DFT-PBE run on MoSn (P6_3mc, no. 186) (remark: doubtful) finished: density of states within about 0.2 eV of the Fermi level = 0.438 states/eV per atom
DFT-PBE run on zinc-blende aluminum arsenide (F-43m, no. 216), +2.4% uniaxial deformation along [001] finished: static dielectric constant = 12 [lab value: unstrained AlAs (zincblende, F-43m): static permittivity 10.1 (298 K)]
PBEsol+D3 run on 4H-silicon carbide (P6_3mc, no. 186), (0001) in-plane biaxial strain of +1.5% finished: mean electron effective mass = 0.34 electron masses [lab value: unstrained SiC (4H, P63mc): electron mass 0.4 m_e (per valley with 3 valleys, used for Richardson constant on (0001))]
PBEsol0 run on Ta3NbO10 (Amm2, no. 38) finished: computed band gap = 4.7 eV
DFT-PBEsol run on Ni3Sn4 (C2/m, no. 12), (010) in-plane biaxial strain of +1.6% finished: longest distance from Ni to its first shell of neighbours = 2.780 Å, strain normal to the (010) plane = -1.607 %
DFT-PBE run on TaNbN2 (P-6), -2.4% biaxial strain in the (0001) plane finished: density of states within about 0.4 eV of the Fermi level = 0.124 states/eV per atom
DFT (LDA) run on hcp Sc (P63/mmc) finished: density of states within about 0.2 eV of the Fermi level = 1.863 states/eV per atom
LDA (VWN) run on selenium (Pmma, no. 51), (001) in-plane biaxial strain of +3% finished: density of states within about 0.2 eV of the Fermi level = 0.514 states/eV per atom, mean Fermi velocity = 9.400 10⁵ m/s
DFT-PBEsol run on TiNb2CN2 (P-6m2) finished: resistivity times mean free path, ρλ (along c) = 12.36 10⁻¹⁶ Ω m²
optB88-vdW run on copper(I) iodide (P4/nmm, no. 129), -1% uniaxial deformation along [110] finished: volume = 27 Å³ per atom [lab value: unstrained CuI (F-43m): volume 27.74 Å³/atom (diffraction)]
MACE-MPA-0 (machine-learned potential) run on NbMo (Cmmm), at 4 GPa finished: volume = 17 Å³ per atom
PBE+D3(BJ) run on Nb2SSe2Te (P3m1, no. 156), (0001) in-plane biaxial strain of +0.5% finished: volume = 22 Å³ per atom
RPBE run on NiCuAl2 (Cm), on the lattice of AgCuAl2 finished: density of states within about 0.2 eV of the Fermi level = 0.335 states/eV per atom, mean Fermi velocity = 6.621 10⁵ m/s
DFT-PBE run on LiAg3Pd2H4 (Amm2, no. 38), -1% uniaxial deformation along [100] finished: computed band gap = 0.0 eV
DFT-PBE run on zinc-blende gallium arsenide, (110) in-plane biaxial strain of +1% finished: energy relative to the unstrained cell = 1.946 meV/atom, mean in-plane stress, positive in tension = 1.284 GPa
vdW-DF run on magnesium titanate (P4mm, no. 99) (remark: doubtful) finished: mean electron effective mass = 1.05 electron masses
DFT-PBE run on Au5Ag2 (R-3m), +0.75% biaxial strain in the (0001) plane finished: volume = 18 Å³ per atom
DFT (r2SCAN) run on LaGa6 (Pm-3m, no. 221) finished: formation energy = 0.2 eV per atom
DFT (r2SCAN) run on SnO2 (I4/m) (remark: doubtful: it includes the strain energy of another functional's geometry) finished: formation energy = -1.6 eV per atom [lab value: SnO2 (tetragonal, P42/mnm): formation enthalpy -580.7 kJ/mol (298 K)]
GFN1-xTB (tight binding) run on gallium phosphide (F-43m, no. 216), cell parameters taken from InP (remark: without LO-TO splitting) finished: highest zone-center phonon frequency = 223 cm⁻¹ [lab value: unstrained GaP (zincblende, F-43m): highest zone-centre phonon 365 cm⁻¹ (quoted experimental phonon frequency)]
DFT-PBEsol run on SrCd3F8 (Pm-3m, no. 221), 2 GPa (remark: without LO-TO splitting) finished: highest zone-center phonon frequency = 398 cm⁻¹
DFT-PBE run on HgZn4S5 (R3m, no. 160) finished: formation energy = -0.7 eV per atom
PET-OMat-S (machine-learned potential) run on Ag2Cu3Al3 (C2/m, no. 12) finished: volume = 15 Å³ per atom
SCAN run on BaSrZrNbO6 (F-43m, no. 216) finished: density of states within about 0.2 eV of the Fermi level = 0.210 states/eV per atom